With rev-vdW-DF2, we obtain for H₃PSe₄ in Cm, no. 8 (remark: doubtful) a CBM effective mass of 0.97 m0.

Calculations on ordered Sn₀.₁₂₅Ge₀.₈₁₂₅Si₀.₀₆₂₅ in P3m1, no. 156 with HSE06 yield a calculated bandgap energy of 0.00 eV.

Calculations on Cd4HfSiO8 in P2/m with PBEsol yield a volume of 12.0 Å³ per atom.

With PBEsol, we obtain for a sheet of WMoS₃Te (+3.2% in-plane biaxial strain) (remark: doubtful) an ionization potential of 5.74 eV.

Calculations on Sr2AlNbO6 in Fm-3m with LDA yield a formation energy from the elements of -3.43 eV atom⁻¹.

With HSE06@PBE, we obtain for PtS in P4₂/mmc, no. 131 ((001)-plane biaxial strain: +1.5%, cell clamped out of plane) a calculated direct band gap of 1.502 eV. Experimentally, unstrained PtS (P42/mmc) has an optical gap of 1.4 eV (at an unstated temperature, by diffuse reflectance).

With PBEsol, we obtain for CoPtNi₂Al₄ in P4mm, no. 99 a magnetization M of 0.05 μ_B/atom.

Calculations on Fe₂Si in P-3m1, no. 164 (treated as non-magnetic) with PBEsol yield a volume of 10.2 Å³ per atom.